Calculated properties

Crystal, Symmetry, System, Method, Remark, Result, experiment
CsRbLi2Zn2O4, C222, +1% uniaxial strain along [001], optB88-vdW, -, calculated min. direct gap 2.502 eV, -
SnPS3, R-3, -1% uniaxial strain along [11-20], GW (G0W0@PBE), -, calculated min. direct gap 2.516 eV, -
TiSiN2O, Cc, -, PBEsol, -, calculated min. direct gap 2.490 eV, -
MgZn2S3, Imm2, on the lattice of MgZn2Se3, MGGAC, -, calculated min. direct gap 3.041 eV, -
Rb2PbSe2O8, R-3m, -, HSE06, -, calculated min. direct gap 5.683 eV, -
potassium lithium titanium selenide K2Li2TiSe4, C222, +2.25% shear strain between [100] and [001], r2SCAN, -, calculated min. direct gap 2.062 eV, -
Cd2OS, P3m1, at 1.5 GPa, HSE06, -, calculated min. direct gap 0.572 eV, -
Li2TlGaS4, I-4, on the lattice of Li2TlGaSe4, GW (G0W0@PBEsol), -, calculated min. direct gap 2.597 eV, -
M-type lutetium tantalate, -, -, DD-RSH-CAM, -, calculated min. direct gap 7.085 eV, -
GeSiC2, P-6m2, -0.5% uniaxial strain along [11-20], LMBJ, -, calculated min. direct gap 2.323 eV, -
corundum-type In2O3, R-3c, "+1.5% biaxial strain in the (11-20) plane, other dimensions held", HSE06, -, calculated min. direct gap 2.517 eV, "In2O3 (Ia-3): optical gap = 3.75 eV (direct, undoped)"
cuprite dicopper oxide, -, "+3% biaxial strain in the (110) plane, other dimensions held", HSE06, -, calculated min. direct gap 1.872 eV, "unstrained Cu2O (cubic, Pn-3m): band gap = 2.17 eV (298 K)"
InGa2B2P5, R3m, at 1.5 GPa, r2SCAN+SOC, -, calculated min. direct gap 0.538 eV, -
potassium lithium zinc oxide KLiZnO2, P3m1, -, PBEsol, -, calculated min. direct gap 1.776 eV, -
perovskite potassium tantalum oxide, -, started as P4mm, DSH, -, calculated min. direct gap 5.074 eV, "smallest direct gap = 4.35 eV (single crystal, spectroscopic ellipsometry)"
PbSi6C7, R3m, -, PBEsol, doubtful: the gap is so narrow that the bands may be crossed or inverted, calculated min. direct gap 0.929 eV, -
Cu2CdHfSe2Te2, Fmm2, -0.5% biaxial strain in the (001) plane, HISS, -, calculated min. direct gap 2.052 eV, -
Sn3S3Se2Te, R3, -, DD-RSH-CAM, -, calculated min. direct gap 1.587 eV, -
Mg2GeSe4, Fd-3m, at 1.5 GPa, HSE06, -, calculated min. direct gap 0.239 eV, "Mg2GeSe4 (orthorhombic, Pnma) at ambient pressure: band gap = 2.02 eV (single crystal)"
barium bismuth oxide Ba2Bi2O7, Imma, -, TM, -, calculated min. direct gap 0.774 eV, -
cesium chloride CsCl2, I4/mmm, -, TPSS, -, calculated min. direct gap 2.596 eV, -
zinc-blende cadmium(II) sulfide, F-43m, +2.25% shear strain between [001] and [110], SCAN0, -, calculated min. direct gap 2.936 eV, "unstrained CdS (zincblende, F-43m): band gap = 2.4 eV (300 K, direct)"
Mg5HgO6, C2/m, -, HSE06, -, calculated min. direct gap 3.447 eV; Hill-averaged shear modulus G_H 84.36 GPa; E_Hill 214.8 GPa; polycrystalline Poisson's ratio ν (Hill average) 0.273; longitudinal sound speed in the polycrystalline material 6.909 km/s; v_t (polycrystal) 3.861 km/s, -
diamond (carbon), -, -1% uniaxial strain along [110], DD-RSH-CAM, -, calculated min. direct gap 7.478 eV, "unstrained C (diamond, Fd-3m): smallest direct gap = 7.4 eV (300 K)"
TlGaSSe, P63mc, +1.2% biaxial strain in the (0001) plane, TPSSh, doubtful, calculated min. direct gap 0.244 eV, -
sodium beryllium arsenide NaBeAs, P-6m2, -, SCAN, -, calculated min. direct gap 1.718 eV, -
Be2PN3, Cmc2_1, +1.5% uniaxial strain along [001], HSE06, -, calculated min. direct gap 6.482 eV, -
magnesium beryllium nitride MgBe2N2, P-3m1, -, HSE06, -, calculated min. direct gap 6.575 eV, -
ZnCd4S2Se3, R3m, +2% biaxial strain in the (0001) plane, DD-r2SCANH, -, calculated min. direct gap 1.962 eV, -
beta-cristobalite SiO2, I-42d, "+4.5% biaxial strain in the (100) plane, other dimensions held", HSE06, -, calculated min. direct gap 6.992 eV; total energy per atom referenced to zero strain 21.83 meV atom⁻¹; direction-averaged in-plane stress σ_ip (positive for tension) 5.402 GPa, "unstrained SiO2 (P42/mnm): optical gap = 8.75 eV (single crystal, 290 K, optical absorption threshold)"
SiS2 (silicon disulfide), P3_221, at 1.5 GPa, HSE06, -, calculated min. direct gap 3.599 eV, -
stannite Cu2ZnSiTe4, I-42m, "+1.5% uniaxial strain along [110], other dimensions held", HSE06, -, calculated min. direct gap 1.066 eV; total energy per atom referenced to zero strain 1.595 meV atom⁻¹; uniaxial stress (tension positive) 1.362 GPa, "unstrained Cu2ZnSiTe4 (stannite, I-42m): band gap = 1.47 eV (300 K, direct)"